ZrAl₃ (P4/mmm)
functional: SCAN+rVV10
atomic volume: 17.8 Å³ per atom
lab value: ZrAl3 (I4/mmm): volume = 17.28 Å³/atom (diffraction)